{"compound": "weberite strontium pyroantimonate", "method": "HSE06", "calculated VBM–CBM gap [eV]": 3.34, "observed": "band gap = 3.86 eV (powder, UV-vis diffuse reflectance)"}
{"compound": "orthorhombic MoBiO4", "space_group": "#52", "method": "vdW-DF3-opt2", "calculated VBM–CBM gap [eV]": 0.00}
{"compound": "PdSnSe2", "space_group": "R-3m", "method": "r2SCAN+rVV10", "calculated VBM–CBM gap [eV]": 0.00}
{"compound": "orthorhombic Nb2CaO4", "space_group": "#57", "system": "start: r²SCAN", "method": "GW (G0W0 from r2SCAN)", "calculated VBM–CBM gap [eV]": 2.09}
{"compound": "tetragonal SnCdNa2S4", "space_group": "#82", "method": "HSE06", "calculated VBM–CBM gap [eV]": 3.01}
{"compound": "rhombohedral Nb2Ta2C3", "space_group": "#166", "method": "r²SCAN", "calculated VBM–CBM gap [eV]": 0.00}
{"compound": "orthorhombic MoMg3N4", "space_group": "#31", "method": "DD-RSH-CAM with spin-orbit coupling", "calculated VBM–CBM gap [eV]": 5.09}
{"compound": "Ag2SiO3", "space_group": "P212121", "method": "HSE06", "calculated VBM–CBM gap [eV]": 2.03}
{"compound": "harmunite (monocalcium ferrite)", "method": "r²SCAN", "calculated VBM–CBM gap [eV]": 1.05, "observed": "band gap = 1.92 eV (powder, diffuse reflectance)"}
{"compound": "tetragonal Sn2ZnBeAs4", "space_group": "#121", "method": "HSE06", "calculated VBM–CBM gap [eV]": 0.83}
{"compound": "orthorhombic Sn3Rb2O7", "space_group": "#62", "method": "HSE06", "calculated VBM–CBM gap [eV]": 3.45}
{"compound": "trigonal LaLi3Sb2", "space_group": "#164", "method": "HSE06", "calculated VBM–CBM gap [eV]": 0.40}
{"compound": "MgHf2O5", "space_group": "Cmcm", "method": "HSE06", "calculated VBM–CBM gap [eV]": 6.45}
{"compound": "LiGaSi2O6", "space_group": "C2/c", "method": "HSE06", "calculated VBM–CBM gap [eV]": 6.59}
{"compound": "tetragonal FeCd6O8", "space_group": "#139", "method": "HSE06", "calculated VBM–CBM gap [eV]": 1.38}
{"compound": "Ca2Y2O5", "space_group": "Cmce", "method": "HSE06", "calculated VBM–CBM gap [eV]": 5.32}
{"compound": "tetragonal ZnNi2Sc2", "space_group": "#83", "method": "r²SCAN", "calculated VBM–CBM gap [eV]": 0.00}
{"compound": "triclinic Mn6RbO12", "space_group": "#2", "method": "HSE06", "calculated VBM–CBM gap [eV]": 1.48}
{"compound": "rhombohedral rubidium hexafluororuthenate(V)", "space_group": "#166", "method": "r²SCAN", "calculated VBM–CBM gap [eV]": 2.28}
{"compound": "hexagonal Ga2Sr2I", "space_group": "#194", "method": "HSE06", "calculated VBM–CBM gap [eV]": 0.00}
{"compound": "monoclinic MnSb2Se4", "space_group": "#12", "method": "r2SCAN+rVV10", "calculated VBM–CBM gap [eV]": 0.82, "observed": "band gap = 0.31 eV (powder, infrared diffuse reflectance)"}
{"compound": "AcAs", "space_group": "Fm-3m", "method": "HSE06", "calculated VBM–CBM gap [eV]": 0.44}
{"compound": "orthorhombic CdHoCsTe3", "space_group": "#63", "method": "HSE06", "remark": "4f levels left out", "calculated VBM–CBM gap [eV]": 2.19}
{"compound": "trigonal Mn3K6Br14", "space_group": "#143", "method": "r2SCAN+rVV10", "calculated VBM–CBM gap [eV]": 0.14}